tetragonal zircon BiVO4 (I41/amd), +2.25% biaxial strain in the (001) plane; DFT (LDA); volume per atom 14.4 Å3/atom [experiment: unstrained BiVO4 (I41/amd): volume = 14.63 Å³/atom (diffraction)]